First-principles data

Within r²SCAN, YRuO₃ (#62) ((010)-plane biaxial strain: +2.4%) is found to have a DOS near EF (about ±0.4 eV) of 0.297 states/eV per atom, a spin polarization near the Fermi level of -71.31 %, a maximum atom-resolved spin moment of 0.674 μ_B, a total energy per atom referenced to zero strain of 13.46 meV per atom and an average of the two in-plane principal stresses (tension taken as positive) of 8.051 GPa. When unstrained YRuO3 (Pnma) is measured, the ordered moment is 0.33 μB (for Ru, 1.7 K, neutron powder diffraction).

Within TM, LiRh2Ge (Immm) is found to have a DOS near EF (about ±0.4 eV) of 0.273 states/eV per atom.

Within HSE, Cu4AlGaS6 (Cm) is found to have a DOS near EF (about ±0.4 eV) of 0.393 states/eV per atom and a ΔH_mix relative to Cu₂AlS₃ (Imm2) and Cu₂GaS₃ (Imm2) of 0.648 meV per atom.

Nb₆Pt₃CuNi₂ (#12) (at p = 20 GPa) was studied in HSE, where its DOS near EF (about ±0.4 eV) equals 0.439 states/eV per atom.

Zr2TiV3O2 (Imm2) was studied in HSE, where its DOS near EF (about ±0.4 eV) equals 0.485 states/eV per atom and its maximum zone-centre phonon frequency ω_max of the modelled cell equals 512.4 cm⁻¹.

Within r²SCAN, Cu2SiO4 (I-42d) (-0.8% biaxial strain in the (001) plane) is found to have a DOS near EF (about ±0.4 eV) of 0.361 states/eV per atom, a spin polarization near the Fermi level of -83.47 %, a maximum atom-resolved spin moment of 0.694 μ_B, a total energy per atom referenced to zero strain of 0.329 meV per atom and an average of the two in-plane principal stresses (tension taken as positive) of -0.621 GPa.

TaNb₅N₆ (#174) was studied in LDA, where its DOS near EF (about ±0.4 eV) equals 0.166 states/eV per atom and its ΔH_mix relative to TaN (P6̄2m) and NbN (P6̄2m) equals -5.630 meV per atom.

TaNb₂V₃Mn₆ (#65) was studied in AM05, where its DOS near EF (about ±0.4 eV) equals 0.555 states/eV per atom.

ReTiMo2Te8 (Pmm2) was studied in LDA, where its DOS near EF (about ±0.4 eV) equals 0.591 states/eV per atom and its maximum atom-resolved spin moment equals 0.000 μ_B.

HfAsBi (#129) was studied in revTPSS (remark: doubtful), where its DOS near EF (about ±0.4 eV) equals 0.213 states/eV per atom.

Within LDA, Ti₂O₃ (titanium(III) oxide) (#12) is found to have a DOS near EF (about ±0.4 eV) of 0.470 states/eV per atom.

Co3NiSi8 (Pm-3m) (+3% biaxial strain in the (110) plane) was studied in optB88-vdW, where its DOS near EF (about ±0.4 eV) equals 0.333 states/eV per atom, its total energy per atom referenced to zero strain equals 19.19 meV per atom and its average of the two in-plane principal stresses (tension taken as positive) equals 6.696 GPa.

LiCrBr₄ (#82) was studied in r²SCAN (remark: doubtful: the run may have ended in a false, metastable or unconverged electronic or spin state), where its DOS near EF (about ±0.4 eV) equals 0.452 states/eV per atom and its maximum zone-centre phonon frequency ω_max of the modelled cell equals 410.9 cm⁻¹.

Within HSE12s, MgCdIn (#216) is found to have a DOS near EF (about ±0.4 eV) of 0.352 states/eV per atom.

Within HSE03, Hf4Sn2Bi5Sb (Fmm2) is found to have a DOS near EF (about ±0.4 eV) of 0.355 states/eV per atom and a ΔH_mix relative to Hf₂SnSb₃ (P4̄m2) and Hf₂SnBi₃ (P4̄m2) of 11.81 meV per atom.

SnCSi₃ (#8) was studied in r²SCAN, where its DOS near EF (about ±0.4 eV) equals 0.111 states/eV per atom and its maximum zone-centre phonon frequency ω_max of the modelled cell equals 778.1 cm⁻¹.